First-principles data

CsGeSbI6 (No. 149), at p = 4 GPa by MACE-MPA-0 (machine-learned potential) => volume per atom 40 Å^3/atom
L12 VRh3, +2.4% [001] uniaxial strain by MS1 => volume per atom 14 Å^3/atom [measured: unstrained VRh3 (Pm-3m): volume = 13.66 Å³/atom (diffraction)]
ordered In0.5Ga0.5SeI (No. 8), -1.5% isotropic strain within the (010) plane by DFT-LDA => volume per atom 30 Å^3/atom
SrRh2Ge2 (I4/mmm) by HSE06 hybrid DFT => volume per atom 19 Å^3/atom
SrRh2B2N (No. 139) by HSE06 hybrid DFT => volume per atom 12 Å^3/atom
Zn2STe (C2) by Stillinger-Weber (force field) => volume per atom 24 Å^3/atom
LaTiPd2 (No. 123) by MACE-MPA-0 (machine-learned potential) => volume per atom 20 Å^3/atom
Ni2Co3Pd (No. 187), -1% isotropic strain within the (11-20) plane by r²SCAN+rVV10 => volume per atom 11 Å^3/atom
cesium zirconium chloride (Cs2ZrCl6) (No. 164), +1% [1-100] uniaxial strain by MS1 => volume per atom 33 Å^3/atom [measured: unstrained Cs2ZrCl6 (Fm-3m): volume = 31.31 Å³/atom (diffraction)]
ZnCdOS (No. 9) by HSE06 hybrid DFT => volume per atom 18 Å^3/atom
magnesium orthosilicate (Mg2SiO4) (No. 36), +1.2% isotropic strain within the (001) plane by r2SCAN meta-GGA => volume per atom 9 Å^3/atom [measured: unstrained Mg2SiO4 (Pnma): volume = 10.37 Å³/atom (295 K, diffraction)]
In4As2NP (Cm), +3% uniaxial strain along [001] by r2SCAN meta-GGA => volume per atom 24 Å^3/atom
Cs2KInCl6 (No. 225) by DFT-LDA => volume per atom 30 Å^3/atom
Sc4Y3N7 (No. 71) by GGA-PBEsol => volume per atom 13 Å^3/atom
silver aluminum selenide (AgAlSe2) (No. 115), +1.5% isotropic strain within the (001) plane by r²SCAN+SOC => volume per atom 25 Å^3/atom [measured: unstrained AgAlSe2 (I-42d): volume = 23.83 Å³/atom (diffraction)]
cubic zirconium carbide, -1% [111] uniaxial strain by rev-vdW-DF2 => volume per atom 13 Å^3/atom [measured: unstrained ZrC (Fm-3m): volume = 12.98 Å³/atom (298 K, diffraction)]
ScTiInAl (No. 139) by r2SCAN meta-GGA => volume per atom 19 Å^3/atom
B4 magnesium selenide by DFT-LDA => volume per atom 25 Å^3/atom
Sn3ZrS7Te (No. 156) by rVV10 => volume per atom 24 Å^3/atom
Ta3NbMo3Pt (No. 47) by r2SCAN meta-GGA => volume per atom 17 Å^3/atom
ordered BaSrTiSe2.5S1.5 (No. 1) by r²SCAN+SOC => volume per atom 30 Å^3/atom
C15 NbCr2 (Fd-3m), +1% biaxial strain in the (001) plane by r²SCAN+rVV10 => volume per atom 14 Å^3/atom [measured: unstrained NbCr2 (Fd-3m): volume = 14.13 Å³/atom (diffraction)]
InGeGaTe3 (No. 107), +2% isotropic strain within the (100) plane by SCAN+rVV10 => volume per atom 28 Å^3/atom
VHfMoC3 (No. 164) by r²SCAN+SOC => volume per atom 11 Å^3/atom
Ga2AlAsSb2 (P3m1) by PET-MAD-S 1.6 (machine-learned potential) => volume per atom 27 Å^3/atom
NbAu (No. 11) by r2SCAN meta-GGA => volume per atom 18 Å^3/atom
BaMg2Sb2O8 (R-3) by r²SCAN+D3(BJ)-ATM => volume per atom 14 Å^3/atom
TiSnPtSe6 (Cm) by r²SCAN+D3(BJ) => volume per atom 23 Å^3/atom
ordered Hg0.4Zn0.6Se0.8Te0.2 (No. 160), -1% isotropic strain within the (0001) plane by Hartree-Fock => volume per atom 29 Å^3/atom
ordered Mg0.5Zn0.5O (No. 160), -1.5% isotropic strain within the (0001) plane by GGA-PBEsol => volume per atom 12 Å^3/atom
Li3Ag (No. 65) by DFT-LDA => volume per atom 15 Å^3/atom
AlB4P3As2 (No. 160), at p = 6 GPa by SG4 => volume per atom 13 Å^3/atom